Crystal; Symmetry; System; Theory; Remark; Average volume per atom [A^3/atom]; measured
TaSnTe4; P-6m2; -; rev-vdW-DF2; -; 29.2; -
LaSbAs2I2; Pmm2; pressurized to 4 GPa; PBE+D3(BJ); -; 28.7; -
Nb2CaO6; Pbcn; biaxially strained by +0.75% in the (001) plane; DFT (LDA); -; 12.1; unstrained Nb2CaO6 (Pbcn): volume 12.41 Å³/atom (diffraction)
TaLaCd2N4; I-4m2; pressurized to 6 GPa; DFT-PBEsol; -; 13.5; -
Ni6VNb; C2/m; -1% [001] uniaxial strain; vdW-DF-C09; -; 11.4; -
Ni3Co4Fe7; P4/mmm; pressurized to 8 GPa; DFT-PBEsol; -; 10.6; -
CoPdSi2; P21; -1.2% uniaxial strain along [100]; DFT (LDA); -; 11.9; -
GaNbO4; P-4m2; -; DFT-PBEsol; -; 10.1; GaNbO4 (C2): volume 12.59 Å³/atom (diffraction)
Mg3Cd3Zn2S8; C2/m; at 1.5 GPa; PET-OMat-S (machine-learned potential); -; 18.4; -
Au3NaS2; C2/m; -; DFT-PBE; -; 24.8; -
LiNaClBr; R3m; -; DFT-PBE; -; 22.0; -
ZnMgSi2O6; Cm; +2% [010] uniaxial strain; rigid-ion Morse (force field); -; 10.1; -
NbTiGe4; F222; pressurized to 10 GPa; SCAN; -; 14.9; -
SnNiAg2; Pmmn; pressurized to 10 GPa; SevenNet-0 (machine-learned potential); -; 15.8; -
GaSi2VO8; I-4m2; -; DFT-PBE; -; 9.6; -
HgZnS2; P3m1; -; SevenNet-0 (machine-learned potential); -; 23.5; -
SnSi7; P-43m; -; GFN1-xTB (tight binding); -; 23.0; -
In2Ag9Au; Cmmm; -; PET-OMat-S (machine-learned potential); -; 18.6; -
V3AlO6; R3; -; DFT-PBE; -; 9.9; -
ZnMg3S4; R-3m; -; PET-OMat-S (machine-learned potential); -; 17.6; -
AlGa5N6; P31m; -2% [11-20] uniaxial strain; DFT-PBE; -; 11.4; -
In4P3As; Amm2; -2% [001] uniaxial strain; DFT-PBEsol; -; 25.9; -
Ga2Sr; P6/mmm; -; DFT (LDA); -; 24.1; -
Cr2Ca2O5; Pbam; biaxially strained by +2% in the (001) plane; PET-OMat-S (machine-learned potential); not the ground state; 12.5; -